DFT results

When Ga1 I8 In2 (C2/m, #12) is calculated with hybrid DFT (HSE06), the max. abs. magnetic moment per Ga atom (within atomic spheres) is 0.30 μ_B.
When Ag1 O8 P2 Pd2 (Fddd, #70) is calculated with hybrid DFT (HSE06), the max. abs. magnetic moment per Ag atom (within atomic spheres) is 0.53 μ_B.
When Ag1 O4 Te1 (P-1, #2) is calculated with hybrid DFT (HSE06), the max. abs. magnetic moment per Ag atom (within atomic spheres) is 0.45 μ_B and the max. abs. magnetic moment per O atom (within atomic spheres) is 0.10 μ_B.
We ran hybrid DFT (HSE06) on F6 K1 Mo1 Sn1 (P3, #143) and found that its max. abs. magnetic moment per Mo atom (within atomic spheres) is 1.68 μ_B.
When CrP4O11 (P21/c) is calculated with hybrid DFT (HSE06), the max. abs. magnetic moment per Cr atom (within atomic spheres) is 3.17 μ_B.
We ran hybrid DFT (HSE06) on Bi12O16F5 (P-1) and found that its max. abs. magnetic moment per O atom (within atomic spheres) is 0.21 μ_B and its max. abs. magnetic moment per Bi atom (within atomic spheres) is 0.13 μ_B.
When Gd2 O7 W2 (I4₁/a, #88) is calculated with hybrid DFT (HSE06), the max. abs. magnetic moment per Gd atom (within atomic spheres) is 6.87 μ_B and the max. abs. magnetic moment per W atom (within atomic spheres) is 0.95 μ_B.
When Br10 Ru1 Y6 (P-1, #2) is calculated with hybrid DFT (HSE06), the max. abs. magnetic moment per Ru atom (within atomic spheres) is 0.19 μ_B and the max. abs. magnetic moment per Y atom (within atomic spheres) is 0.10 μ_B.
We ran hybrid DFT (HSE06) on Cs2BaZn3F12 (R-3m) and found that its max. abs. magnetic moment per Zn atom (within atomic spheres) is 0.21 μ_B and its max. abs. magnetic moment per F atom (within atomic spheres) is 0.15 μ_B.
Experiment gives Cu1 O6 Sr2 W1 (I4/m) an ordered moment of 0.57 μB (for Cu, 3 K, high-flux neutron powder diffraction). We ran hybrid DFT (HSE06) on Cu1 O6 Sr2 W1 (C2/m, #12) and found that its max. abs. magnetic moment per Cu atom (within atomic spheres) is 0.78 μ_B.
When Fr2RbCrF6 (Fm-3m) is calculated with hybrid DFT (HSE06), the max. abs. magnetic moment per Cr atom (within atomic spheres) is 2.44 μ_B.
We ran hybrid DFT (HSE06) on RbMgUCl6 (P-31c) and found that its max. abs. magnetic moment per U atom (within atomic spheres) is 2.72 μ_B.